Compound; Space group; System; Functional; Remark; Atomic volume [Å³/atom]; measured
orthorhombic YZn4In; Cmmm; -; r2SCAN; -; 18; -
NaDyO2; R-3m; -; SevenNet-0 (machine-learned potential); -; 14; -
monoclinic Ag2SiS3; P2_1/c; +1% uniaxial deformation along [010]; r2SCAN; -; 21; -
orthorhombic HfCoNiSi2; Cccm; biaxially strained by -1.2% in the (001) plane; MACE-MPA-0 (machine-learned potential); -; 13; -
hexagonal BaZnSi; P6_3/mmc; biaxially strained by +1.2% in the (10-10) plane; r2SCAN; -; 27; unstrained BaZnSi (P63/mmc): volume = 26.90 Å³/atom (diffraction)
orthorhombic Co2Ni3Al3; Amm2; at 10 GPa; r2SCAN; doubtful: it relaxed to a cell whose proportions differ from the given one's by over 8%; 11; -
1T-NbSe2; P-3m1; -; r2SCAN+D3(BJ); -; 22; NbSe2 (P-6m2): volume = 22.24 Å³/atom (diffraction)
triclinic gallium(III) chloride; P-1; at 2 GPa; LDA; doubtful; 21; GaCl3 (C2/m) at ambient pressure: volume = 29.31 Å³/atom (diffraction)
tetragonal Mg5PdIn2; I4/mmm; biaxially strained by +0.5% in the (001) plane; CHGNet 0.3.0 (machine-learned potential); -; 20; -
monoclinic Si2C3; C2/m; +1% uniaxial deformation along [100]; r2SCAN; -; 10; -
anti-CdCl2-type diyttrium carbide; -; biaxially strained by -0.75% in the (10-10) plane; BEEF-vdW; -; 23; unstrained Y2C (R-3m): volume = 22.71 Å³/atom (diffraction)
LiBeP; P63/mmc; -; LDA; -; 13; LiBeP (P4/nmm): volume = 13.15 Å³/atom (diffraction)
rhombohedral Co3Cu3C2; R32; -; PBEsol; -; 10; -
GdLa2O4Cl; P4/mmm; -; HSE12s; -; 19; -
monoclinic InAl2GaAs2Sb2; Cm; -; SCAN+rVV10; -; 27; -
tetragonal LaCoGe3; I4mm; -; PET-OMat-S (machine-learned potential); -; 19; volume = 18.67 Å³/atom (diffraction)
trigonal Co2Al2Pb; P-3m1; -; PET-OMat-S (machine-learned potential); -; 16; -
monoclinic Au6Sn5; C2/c; -; r2SCAN; -; 23; -
tetragonal Cr4Al3; I4/mmm; -; MACE-MPA-0 (machine-learned potential); -; 13; -
orthorhombic tin; Cmcm; -; PET-MAD-S 1.6 (machine-learned potential); -; 38; Sn (I41/amd): volume = 27.05 Å³/atom (diffraction)
tetragonal V5Cr3; P4/mmm; +2% uniaxial deformation along [110]; mBEEF; -; 12; -
orthorhombic ScGa2AlN4; Pmm2; -; HSE06; -; 12; -
trigonal In3Ag2Co2Sb3; P3m1; -; HSE12s; -; 21; -
hexagonal Cu7Ag; P-6m2; biaxially strained by -0.75% in the (10-10) plane; MACE-MPA-0 (machine-learned potential); -; 13; -